First-principles data

Formula & Space group & System & Theory & Remark & Result & measured \\
\hline
CsLiCu2Cl6 & I-4m2 & at a pressure of 1.5 GPa & r2SCAN & - & average DOS within approximately ±0.2 eV of the Fermi level 0.185 states/eV per atom & - \\
CrTiN2 & P4/mmm & - & SevenNet-l3i5 (machine-learned potential) & - & isotropic shear modulus μ (Hill approximation) 87.16 GPa; E_VRH 230.8 GPa; C11 344.7 GPa; C12 170.6 GPa; C13 138.2 GPa; C33 380.5 GPa & - \\
MgCu2-type BaPd2 & - & - & LDA & doubtful & average DOS within approximately ±0.2 eV of the Fermi level 0.232 states/eV per atom & - \\
ordered NiGe0.5Si0.5 & Pmc21 & in the Pt2GeSi lattice & PBE & - & average DOS within approximately ±0.2 eV of the Fermi level 0.409 states/eV per atom & - \\
ordered W0.5Mo0.5Te2 & P-6m2 & +1.6% axial strain in the [1-100] direction & rVV10 & - & average transverse strain -0.335 % & - \\
Lu2NAs & P3m1 & - & PBEsol & - & volume 22 Å³/atom & - \\
SbNbTe4 & Cmmm & - & PBEsol & - & enthalpy of formation 0.0 eV atom⁻¹ & - \\
niobium phosphide & I41md & ε_biax = +1.5% in the (001) plane & PBEsol & - & volume 16 Å³/atom & - \\
titanium orthosilicate & P-6m2 & +1% axial strain in the [1-100] direction & HSEsol & - & calculated E_gap 5.7 eV & - \\
Pb3Sn2ZnS6 & P4mm & - & rSCAN & - & calculated E_gap 0.4 eV & - \\
WMoSSe3 & P3m1 & -1% biaxial strain in the (0001) plane & GFN1-xTB (tight binding) & - & calculated minimum direct energy gap 1.646 eV & - \\
CsRbFe4As4 & C2/m & AFM, alternating (110) planes & PBEsol & - & volume 21 Å³/atom & - \\
palladium & - & - & GFN1-xTB (tight binding) & - & volume 16 Å³/atom & volume 14.75 Å³/atom (diffraction) \\
TiNbO4 & I-4m2 & - & PBE & - & enthalpy of formation -2.8 eV atom⁻¹ & - \\
NaLiGe2 & C2/c & - & mBJ & - & calculated minimum direct energy gap 0.810 eV & - \\
NaBiO3 & R-3c & - & r2SCAN & - & volume 13 Å³/atom & NaBiO3 (R-3): volume 14.31 Å³/atom (diffraction) \\